Computed values

vanadium(III) fluoride (VF₃) (R3̄c)
functional: r²SCAN+rVV10
ΔHf: -3.31 eV atom⁻¹
expt.: formation enthalpy = -3.272 eV/atom (quoted experimental enthalpy)

NaSnN (P6₃mc)
functional: optB86b-vdW
ΔHf: -0.18 eV atom⁻¹

P2S2I4 (C2/m)
functional: optB86b-vdW
ΔHf: -0.05 eV atom⁻¹

MoTeSe (R3m)
functional: r²SCAN+rVV10
ΔHf: -0.50 eV atom⁻¹